DFT results

Task: estimate the PET-MAD-S 1.6+D3(BJ) (machine-learned potential) result for Rn (space group Im-3m) (at p = 3 GPa).
Answer: average volume per atom 49 Å³/atom

Task: estimate the PET-OMat-S (machine-learned potential) result for Sr<sub>4</sub>SbAsBr<sub>2</sub> (space group P2<sub>1</sub>/m).
Answer: average volume per atom 36 Å³/atom

Task: estimate the DFT-r2SCAN result for KS (space group P63/mmc) (started as NiAs type).
Answer: average volume per atom 29 Å³/atom

Task: estimate the vdW-DF3-opt2 result for Zr2MoSiC4 (space group P3m1).
Answer: average volume per atom 14 Å³/atom

Q: What does N12 give for β-WB (space group Cmcm)?
A: The average volume per atom is 10 Å³/atom.
In the lab, WB (I41/amd) shows a volume of 10.27 Å³/atom (diffraction).

Q: What does DFT-r2SCAN give for 4H-silicon carbide (space group P6<sub>3</sub>mc)?
A: The average volume per atom is 10 Å³/atom.
Experiment gives SiC (R3m) a volume of 10.33 Å³/atom (diffraction).

Q: What does DFT-PBEsol give for intermetallic HfZrAg (space group P4/mmm)?
A: The average volume per atom is 20 Å³/atom.

Q: What does DFT-HSE06 give for intermetallic V<sub>2</sub>Re<sub>7</sub> (space group P-3m1)?
A: The average volume per atom is 14 Å³/atom.

Q: What does DFT-PBEsol give for La2SnN2Se2 (space group I4/mmm)?
A: The average volume per atom is 19 Å³/atom.

Task: estimate the DFT-HSE06 result for intermetallic La<sub>3</sub>Tl (space group Pm-3m).
Answer: average volume per atom 33 Å³/atom
When it is measured, the volume is 32.39 Å³/atom (diffraction).

Task: estimate the PET-OMat-S (machine-learned potential) result for the sodium lanthanum thallium selenide NaLa<sub>2</sub>TlSe<sub>4</sub> (space group P2/m).
Answer: average volume per atom 31 Å³/atom

Task: estimate the optPBE-vdW result for Al<sub>5</sub>NPAs<sub>3</sub> (space group R3m) (at p = 1.5 GPa).
Answer: average volume per atom 20 Å³/atom

Q: What does PET-OMat-S (machine-learned potential) give for the gallium aluminum antimonide GaAl<sub>2</sub>Sb<sub>3</sub> (space group P3m1) (P3m1 ordered phase, 17% dissimilar pairs)?
A: The average volume per atom is 30 Å³/atom.

Task: estimate the MACE-MPA-0 (machine-learned potential) result for intermetallic Hf<sub>3</sub>RhNi<sub>2</sub>Al<sub>3</sub> (space group P-62m).
Answer: average volume per atom 16 Å³/atom

Q: What does DFT-r2SCAN give for the cadmium gallium bismuth selenide CdGa<sub>4</sub>Bi<sub>4</sub>Se (space group R3m)?
A: The average volume per atom is 31 Å³/atom.

Q: What does PET-MAD-S 1.6 (machine-learned potential) give for MgCu2WN4 (space group I-42m)?
A: The average volume per atom is 12 Å³/atom.

Q: What does DFT-r2SCAN give for ordered Mg<sub>0.6</sub>Hg<sub>0.4</sub>Te (space group I-4m2)?
A: The average volume per atom is 34 Å³/atom.

Q: What does r2SCAN+D3(BJ) give for HgBr<sub>2</sub> (mercuric bromide) (space group Cmc2<sub>1</sub>) (at p = 4.5 GPa)?
A: The average volume per atom is 26 Å³/atom.
Measurements on HgBr2 (Cmc21) at ambient pressure find a volume of 32.73 Å³/atom (diffraction).

Task: estimate the r2SCAN+D3(BJ) result for PCl<sub>5</sub> (phosphorus pentachloride) (space group P2<sub>1</sub>/c).
Answer: average volume per atom 28 Å³/atom

Task: estimate the PET-OMat-S (machine-learned potential) result for intermetallic Ni<sub>3</sub>Pt<sub>4</sub>Cu (space group P4/mmm) (uniaxial [001] strain of +2%).
Answer: average volume per atom 14 Å³/atom

Task: estimate the DFT-PBEsol result for the cesium titanium tungsten nitride Cs<sub>2</sub>TiWN<sub>4</sub> (space group I-4).
Answer: average volume per atom 20 Å³/atom

Task: estimate the DFT-HSE06 result for intermetallic WPt<sub>3</sub> (space group Pm-3n).
Answer: average volume per atom 15 Å³/atom

Task: estimate the OFR2 result for intermetallic ZrRhPdCu (space group Pmmm).
Answer: average volume per atom 15 Å³/atom

Q: What does DFT-HSE06 give for Ni<sub>3</sub>As<sub>2</sub>O<sub>8</sub> (space group P-1)?
A: The average volume per atom is 12 Å³/atom.
Experiment gives Ni3As2O8 (Cmce) a volume of 10.51 Å³/atom (diffraction).

Task: estimate the DFT-PBEsol result for Lu<sub>2</sub>OS<sub>2</sub> (space group P2<sub>1</sub>/c) (at p = 2.5 GPa).
Answer: average volume per atom 17 Å³/atom

Task: estimate the DFT-r2SCAN result for ordered InAs<sub>0.5</sub>P<sub>0.5</sub> (space group P4/nmm).
Answer: average volume per atom 22 Å³/atom

Task: estimate the DFT-PBEsol result for Sn2Pb5Si (space group Pmm2).
Answer: average volume per atom 37 Å³/atom

Q: What does MACE-MPA-0+D3(BJ) (machine-learned potential) give for C<sub>5</sub>H<sub>12</sub>N<sub>2</sub>S (space group P2<sub>1</sub>/c) (at p = 1 GPa)?
A: The average volume per atom is 9 Å³/atom.
In experiments on C5H12N2S (P21/c) at ambient pressure, the volume is 9.82 Å³/atom (293 K, diffraction).

Task: estimate the SevenNet-l3i5 (machine-learned potential) result for CoPt3 (space group Pmmn).
Answer: average volume per atom 15 Å³/atom
Experimentally, CoPt3 (Pm-3m) has a volume of 14.06 Å³/atom (diffraction).

Task: estimate the SevenNet-l3i5 (machine-learned potential) result for intermetallic Re<sub>3</sub>Pt (space group Pm-3m).
Answer: average volume per atom 15 Å³/atom

Task: estimate the MACE-MPA-0 (machine-learned potential) result for intermetallic MnFe<sub>4</sub>Pt<sub>3</sub>Ni<sub>4</sub> (space group Pmmm).
Answer: average volume per atom 13 Å³/atom

Task: estimate the DFT (LDA) result for Ta3Sn (space group Pm-3n) (+3% uniaxial strain along [111]).
Answer: average volume per atom 18 Å³/atom
Measurements on unstrained Ta3Sn (Pm-3n) find a volume of 18.36 Å³/atom (diffraction).